Simulation summary

Q: What does HSE give for Zn2ScSbO6 (No. 146)?
A: The volume is 11.1 Å³ per atom.

In the lab, SnS (Pnma) shows a volume of 24.19 Å³/atom (diffraction).
Q: What does r2SCAN+rVV10 give for SnS (tin monosulfide) (No. 63)?
A: The volume is 28.6 Å³ per atom.

Task: estimate the r²SCAN result for Ru2CuAl3 (No. 65).
Answer: volume 13.1 Å³ per atom

Q: What does r²SCAN give for kagome Fe3Sn2?
A: The volume is 16.4 Å³ per atom.

Q: What does r2SCAN+rVV10 give for Ag3Te2 (No. 113)?
A: The volume is 25.5 Å³ per atom.

Task: estimate the r²SCAN result for PrNiZn (No. 189).
Answer: volume 19.2 Å³ per atom

Task: estimate the r²SCAN result for MgTeO3 (magnesium tellurite) (No. 148).
Answer: volume 14.7 Å³ per atom

Task: estimate the r²SCAN result for LiSrCu (No. 12).
Answer: volume 26.9 Å³ per atom

Q: What does r²SCAN give for SrGe2O5 (Pbam)?
A: The volume is 11.6 Å³ per atom.

Task: estimate the r2SCAN+rVV10 result for La3RuAg (No. 62).
Answer: volume 28.7 Å³ per atom

Experimentally, NaBa3RuO6 (R-3c) has a volume of 15.91 Å³/atom (diffraction).
Task: estimate the r²SCAN result for NaBa3RuO6 (No. 167).
Answer: volume 16.0 Å³ per atom

Q: What does r²SCAN give for LaCuTe2 (No. 14)?
A: The volume is 28.3 Å³ per atom.

Task: estimate the r²SCAN result for pyrite-type MgSe2 (No. 205).
Answer: volume 22.5 Å³ per atom

Task: estimate the r²SCAN result for MgMnTiS4 (No. 74).
Answer: volume 20.0 Å³ per atom

Measurements on ZrAs (P63/mmc) find a volume of 20.16 Å³/atom (diffraction).
Task: estimate the r²SCAN result for rock-salt zirconium monoarsenide.
Answer: volume 20.3 Å³ per atom

Task: estimate the HSE06+D3 result for PbSnTeSe (No. 160).
Answer: volume 29.1 Å³ per atom

Task: estimate the r²SCAN result for AgCuCdSiTe4 (I-4).
Answer: volume 29.7 Å³ per atom

Q: What does HSEsol give for GeTe3 (No. 25)?
A: The volume is 29.1 Å³ per atom.

Q: What does r2SCAN+rVV10 give for Rb3In2Bi3 (No. 63)?
A: The volume is 38.2 Å³ per atom.

Task: estimate the r²SCAN result for CrAlB (Cmcm).
Answer: volume 10.1 Å³ per atom

Measurements on Rb3CuO2 (P21/c) find a volume of 23.79 Å³/atom (diffraction).
Task: estimate the HSE result for Rb3CuO2 (No. 14).
Answer: volume 24.0 Å³ per atom

Task: estimate the GGA-PBEsol result for stannite-type Cu2ZnGeTe4.
Answer: volume 26.6 Å³ per atom

In experiments on Li3AuO3 (P42/mnm), the volume is 10.60 Å³/atom (diffraction).
Q: What does r²SCAN give for Li3AuO3 (No. 136)?
A: The volume is 10.6 Å³ per atom.

Q: What does r2SCAN+rVV10 give for P4S3 (phosphorus sesquisulfide) (No. 62)?
A: The volume is 24.3 Å³ per atom.